DFT results

ScF3 in Pm-3m, No. 221 was studied in HSE06, where its highest zone-center phonon frequency of the computed cell equals 639.9 cm⁻¹. Within PBEsol, ordered Al0.5Ga0.5O in Imm2, No. 44 is found to have a volume per atom of 13 Å3/atom. Within r2SCAN, YTi2S in R3m, No. 160 (with the lattice vectors of Ti2InS) is found to have a density of states within about 0.2 eV of the Fermi energy of 0.891 states/eV per atom and an average band velocity magnitude at EF of 2.354 10⁵ m/s. AlB2-type ScB2 was studied in r2SCAN, where its density of states within about 0.4 eV of the Fermi energy equals 0.273 states/eV per atom, its Drude plasma energy ħω_p averaged over directions equals 5.590 eV, its Drude plasma frequency for light polarized in the basal plane equals 5.715 eV, its c-axis unscreened plasma energy equals 5.330 eV, its bulk resistivity × MFP, directional mean equals 10.52 10⁻¹⁶ Ω m² and its product of resistivity and electron mean free path in the ab plane equals 9.918 10⁻¹⁶ Ω m². PbRbSbBr4Cl2 in C2, No. 5 was studied in PBEsol (remark: doubtful), where its orientationally averaged effective hole mass (harmonic average) equals 3.206 m_e. Within HSE06, InGa3PAs3 in R3m (+3% uniaxial strain along [1-100]) is found to have a computed bandgap energy of 0.7 eV. Within PET-MAD-S 1.6 (machine-learned potential), SrPb4Se5 in Immm is found to have a bulk elastic modulus of 48 GPa. CaRuPdIn in F-43m was studied in HSE06, where its ΔHf equals -0.3 eV atom⁻¹. NbMgN2 in R-3m, No. 166 was studied in PBEsol+DMFT, where its largest long-lived d-shell local moment in the paramagnetic state equals 0.077 μB, its max. instantaneous d moment equals 1.557 μB and its quasiparticle mass enhancement 1/Z equals 1.093. Within r2SCAN+D3(BJ)-ATM, NbFr2SeCl5 in I4mm, No. 107 is found to have a ΔHf of -1.8 eV atom⁻¹. Within HSE06, ordered PbS0.8Te0.2 in R-3m, No. 166 is found to have a computed bandgap energy of 0.9 eV. Within PET-OMat-S (machine-learned potential), Ti2CuIn in P4/mmm is found to have a volume per atom of 17 Å3/atom. Al5NiLa3 in P-62m, No. 189 was studied in PBEsol, where its electrical resistivity at 300 K equals 100 micro-ohm cm. Al2S2BrI in Pmm2 was studied in HSE06+D3, where its density ρ equals 3.631 g/cm3, its ⟨dNN⟩ equals 2.464 Å, its lattice constant a equals 3.572 Å, its cell length b equals 4.799 Å, its unit-cell parameter c equals 8.667 Å and its average distance from the Al site to its 6 nearest neighbors equals 2.474 Å. GaAgCl4 in I-4, No. 82 was studied in PBEsol, where its lowest zone-center optical phonon frequency (negative if imaginary) equals 32.44 cm⁻¹, its ⟨ε∞⟩ equals 3.001, its long-wavelength index of refraction (isotropic average) equals 1.732 and its birefringence (ne − no) equals 0.039. Experimentally, unstrained Ni2YB2C (I4/mmm) has a resistivity of 36 μΩ cm (single crystal, 300 K). Within r2SCAN, Ni2YB2C in I4/mmm, No. 139 (biaxially strained by -2.4% in the (100) plane) is found to have an electrical resistivity at 300 K of 26 micro-ohm cm.